Simulation summary

When SrMg2Sb2 [I4/mmm] is calculated with PBEsol+D3(BJ), the V/N is 27.0 Å³/atom. When SrMg2Sb2 (P-3m1) is measured, the volume is 29.96 Å³/atom (diffraction).
When HfSnGe2O8 [Cmmm] is calculated with DFT (r2SCAN), the hole effective mass (harmonic mean over directions) is 1.561 m₀.
We ran SCAN+rVV10 on BeMg3Te4 [Cm] (-1.5% uniaxial deformation along [010], cell otherwise fixed) and found that its calculated minimum direct energy gap is 2.767 eV.
When Ba3HfTi2O9 [P-3m1] is calculated with DFT (PBEsol), the E_f is -3.34 eV atom⁻¹.
When LaAuZn2 [R3m] is calculated with MACE-MPA-0 (machine-learned potential), the C44 is 23.82 GPa, the VRH Poisson's ratio is 0.340, the longitudinal wave velocity of the polycrystalline aggregate is 3.115 km s⁻¹, the aggregate shear-wave velocity VS is 1.534 km s⁻¹ and the Debye temperature from elastic constants is 182.6 K.
We ran DFT (r2SCAN) on Pb2SnSSe2 [P-3m1] and found that its V/N is 27.8 Å³/atom.
We ran PBEsol+DMFT on LiCo2Si [Fm-3m] and found that its largest screened d-shell local moment in the paramagnetic phase is 0.117 Bohr magnetons, its maximum short-time (τ = 0) d-shell moment is 1.333 Bohr magnetons and its effective mass enhancement is 1.379.
When HfSnPtSe6 [R3] (at 1.5 GPa) is calculated with HSE06+D3(BJ), the softest optical mode frequency at q = 0 (negative if unstable) is 21.72 cm⁻¹.